Calculated properties

[B3LYP] scheelite-type ScVO4 (#88): calculated widest gap near the Fermi level = 4.394 eV, calculated gap between filled and empty levels = 4.394 eV [measured: ScVO4 (I41/amd): optical gap = 3.49 eV (77 K, lowest band of the luminescence excitation spectrum)]
[r2SCAN0] AlNbO4 (#109): calculated widest gap near the Fermi level = 4.882 eV, calculated gap between filled and empty levels = 4.882 eV
[PBEsol] MgScAlO4 (#74), neutral Sc-on-Al antisite defect, simulation box of 28 atoms: calculated widest gap near the Fermi level = 4.016 eV, calculated gap between filled and empty levels = 4.016 eV
[HSE06] Ga3Al4As7 (Imm2), Sn substituting for As (site 2 of 4), 1 in 14: calculated widest gap near the Fermi level = 0.934 eV, calculated gap between filled and empty levels = 0.000 eV
[HSE06] Cd5ZnSe4Te2 (#156), Cl-on-Se substitution (site 2 of 4), substituted fraction x = 1/16: calculated widest gap near the Fermi level = 0.614 eV, calculated gap between filled and empty levels = 0.000 eV
[r2SCAN50] CsNa2H3 (#71): calculated widest gap near the Fermi level = 6.343 eV, calculated gap between filled and empty levels = 6.343 eV
[HSE06+D3(BJ)] Hf2Zr2S5Se3 (#6): calculated widest gap near the Fermi level = 1.027 eV, calculated gap between filled and empty levels = 1.027 eV
[PBEsol] Mg2SiO4 (#36), Ca-on-Mg substitution (4-fold site), substituted fraction x = 1/12: calculated widest gap near the Fermi level = 4.526 eV, calculated gap between filled and empty levels = 4.526 eV [measured: undoped Mg2SiO4 (forsterite, Pnma): band gap = 8.8 eV (298 K, approximate value)]
[HSE06] MgZrRhIn (#216), neutral Zr vacancy, simulation box of 32 atoms: calculated widest gap near the Fermi level = 0.362 eV, calculated gap between filled and empty levels = 0.000 eV
[sX-LDA] ilmenite NiTiO3 (#148) (remark: not the ground state): calculated widest gap near the Fermi level = 4.773 eV, calculated gap between filled and empty levels = 4.773 eV, largest spin moment on one atom = 1.808 μB [measured: ordered moment = 2.3 μB (for Ni, neutron diffraction)]
[r2SCAN] ScGa3Al3N7 (#8), Zn-on-Al substitution (site 2 of 3), substituted fraction x = 1/9: calculated widest gap near the Fermi level = 2.876 eV, calculated gap between filled and empty levels = 0.074 eV
[M06-2X] GeSb4Se7 (#164) (remark: doubtful): calculated widest gap near the Fermi level = 2.356 eV, calculated gap between filled and empty levels = 2.356 eV